Computed values

formula; symmetry; system; lab value; theory; result
V2MgTe2Se; Ama2; transition: Néel; -; r2SCAN+rVV10 fit to orders, Monte Carlo; Néel temperature from energy mapping 330 K
Mg2Cr(PO4)2; P-1; -; -; r2SCAN+U; atomic volume 12.4 Å^3/atom
Zr2FeOs3; P63/mmc; -; -; r2SCAN; total magnetic moment per atom 0.00 μB per atom
yavapaiite-type BaGeP2O8; -; -; -; HSE06; "theoretical Eg^dir 6.65 eV; density ρ 4.20 g/cm^3; signed distance to the hull of all other phases (positive above) -33 meV/atom"
Cd3Sr5; I4/mcm; -; volume 39.42 Å³/atom (diffraction); r2SCAN; atomic volume 39.5 Å^3/atom
RbPbPS4; P212121; -; -; r2SCAN; total magnetic moment per atom 0.00 μB per atom
Ca5Fe3O12; P-1; -; -; r2SCAN+U; density ρ 4.06 g/cm^3
TcMnI2Br4; P1; -; -; r2SCAN+U; theoretical VBM–CBM gap 1.30 eV
PH4Br; P4/nmm; -; formation enthalpy -128 kJ/mol; r2SCAN+D4; formation energy -0.22 eV per atom
Rb2C14(CO3); P-6; -; -; r2SCAN+rVV10; bulk modulus B 100 GPa
Pb2Pt; Pa-3; -; -; r2SCAN; "shear modulus G 11 GPa; elastic modulus (E) 33 GPa"
Co4GdB; P6/mmm; -; -; r2SCAN; formation energy -0.19 eV per atom